DFT results

tetragonal ordered Zr0.5Ti0.5N (space group P4/mmm) by HSE06 hybrid DFT => computed E_g 0.0 eV
tetragonal ErHgIn2 (space group P4/mmm) by r2SCAN+rVV10 (remark: 4f levels left out) => computed E_g 0.0 eV
zinc-blende InN by HSE06 hybrid DFT => computed E_g 0.5 eV [experiment: band gap 0.61 eV (zincblende, direct)]
rhombohedral Nb2O8Sr3 (space group R-3m) by HSEsol => computed E_g 5.8 eV
ScHf2N3 (space group P-3m1) by r2SCAN+rVV10 => computed E_g 0.0 eV
orthorhombic InO4Ta (space group Cmmm) by DD-r2SCANH with spin-orbit coupling => computed E_g 5.0 eV
monoclinic Ca3Ga2N4 (space group C2/c) by HSE06 hybrid DFT => computed E_g 3.2 eV
Mg3In2Se6 (space group R-3m) by HSE06 hybrid DFT => computed E_g 1.6 eV
tetragonal ordered BeGe0.5Si0.5As2 (space group I-4) by HSE06 hybrid DFT => computed E_g 1.2 eV
mullite-type Bi2Ga4O9 by r2SCAN+rVV10 => computed E_g 3.3 eV [experiment: band gap 2.75 eV (powder)]
monoclinic AsSbSe3 (space group P21/c) by HSE06 hybrid DFT => computed E_g 2.0 eV
rhombohedral Al2Ca3O6 (space group R-3) by HSE06 hybrid DFT => computed E_g 5.2 eV
triclinic Ag7Al8LiO16 (space group P1) by r2SCANh => computed E_g 2.3 eV
triclinic Bi16O56SnTi15 (space group P-1) by HSE06 hybrid DFT => computed E_g 3.8 eV
Sr7NiRh8Te8O48 (space group P1) by HSE06 hybrid DFT => computed E_g 1.6 eV
monoclinic CsGaP (space group C2/m) by r2SCAN+rVV10 => computed E_g 0.0 eV
MgIn2N2 (space group R-3m) by HSE06 hybrid DFT => computed E_g 1.1 eV
monoclinic Se6Tl2Zr3 (space group C2/m) by HSE06 hybrid DFT => computed E_g 0.0 eV
orthorhombic CuLa3Si2 (space group Pnma) by r2SCAN+rVV10 => computed E_g 0.0 eV
tetragonal Ag8BiGa7Mg16Te32 (space group I-42m) by HSEsol => computed E_g 1.6 eV
orthorhombic ordered SnSe0.5S0.5 (space group Pmn21) by HSE06 hybrid DFT => computed E_g 1.0 eV
orthorhombic AlCa3Sb3 (space group Pnma) by HSE06 hybrid DFT => computed E_g 0.8 eV [experiment: band gap 0.65 eV]
cubic NaNbO6SnSr (space group F-43m) by HSE06 hybrid DFT => computed E_g 5.1 eV
triclinic O13Ti8 (space group P-1) by HSE06 hybrid DFT => computed E_g 1.0 eV
2H delafossite AgAlO2 by HSE06 hybrid DFT => computed E_g 2.8 eV [experiment: AgAlO2 (β, cristobalite type): band gap 2.95 eV]
orthorhombic BiOS (space group Cmce) by rev-vdW-DF2 => computed E_g 0.4 eV
triclinic Br6Cu3MnO18 (space group P-1) by r2SCAN meta-GGA => computed E_g 0.0 eV
orthorhombic LaS3Yb (space group Cmcm) by r2SCAN+rVV10 => computed E_g 0.0 eV [experiment: LaS3Yb (Pnma): band gap 1.6 eV (diffuse reflectance)]
ilmenite-type MnO3Sn by HSE06 hybrid DFT => computed E_g 2.4 eV
TiSb2 (space group I4/mcm) by r2SCAN meta-GGA => computed E_g 0.0 eV
Sc2SiTe (space group P63/mmc) by r2SCAN meta-GGA => computed E_g 0.0 eV
monoclinic AlN3SiSr (space group P21) by HSE06+D3 => computed E_g 4.6 eV